Computed values

With r²SCAN, we obtain for Ba$_5$(O$_2$)$_4$(OH)$_2$ (P1) a shear modulus of 32 GPa and a Young's modulus of 81.3 GPa.
With r²SCAN+U, we obtain for AlMoO$_4$ (Cmmm) a formation energy of -2.6 eV/atom.
With r²SCAN+D4, we obtain for WO3 (P21/c) a volume of 13 Å³/atom. Measurements on WO3 (P4/nmm) find a volume of 13.83 Å³/atom (diffraction).
Calculations on Mg2Be3F10 (Pmm2) with GGA-PBE yield a net magnetic moment of 0.0 μB/atom.
Calculations on PbF4 (I41/a) with r²SCAN+rVV10 yield a density of 7.38 g/cm³, an energy above competing phases of 7 meV/atom and a cohesive energy of 3.43 eV/atom. In the lab, PbF4 (I4/mmm) shows a density of 6.7 g/cm³ (293 K) and a cohesive energy of 3.02 eV per atom (heats of formation).
With r²SCAN+U, we obtain for LiBeVO4 (I212121) a density of 3.16 g/cm³ and an energy above competing phases of 43 meV/atom.
With HSE06, we obtain for RbScHf$_2$O$_6$ (P3m1) a calculated least direct gap of 5.33 eV.
With r²SCAN, we obtain for Cs$_3$SrTlSn$_3$ (C2/m) a density of 4.62 g/cm³, an energy above competing phases of 42 meV/atom and a cohesive energy of 2.38 eV/atom.
Calculations on CsMgScSe$_3$ (Cmcm) with r²SCAN+rVV10 yield a volume of 29 Å³/atom.
With r²SCAN, we obtain for Li$_7$Sn (Pm-3) a density of 1.80 g/cm³, a cohesive energy of 1.96 eV/atom and a states at Fermi level of 0.41 per eV per atom.
Calculations on EuCu2Al2 (I4/mmm) with r²SCAN yield a net magnetic moment of 0.0 μB/atom.
With r²SCAN+U+rVV10, we obtain for Rb2NbVCl6 (P-3m1) a largest atomic moment of 2.34 μB, a magnetisation of 0.00 T and a lead of parallel spins over the best other order of -262 meV per magnetic atom.
With r²SCAN+rVV10, we obtain for RaThF$_6$ (R-3c) a density of 7.34 g/cm³, an energy above competing phases of 35 meV/atom and a cohesive energy of 5.95 eV/atom.
Calculations on Cs2SbBrCl4 (Cm) with r²SCAN yield an electronic permittivity by r2SCAN of 2.97.
With r²SCAN+rVV10, we obtain for TlLuS$_2$ (P6$_3$/mmc) a density of 7.51 g/cm³ and a cohesive energy of 4.96 eV/atom.
With GGA-PBE, we obtain for K$_2$ReH$_6$ (Fm-3m) a volume of 17 Å³/atom.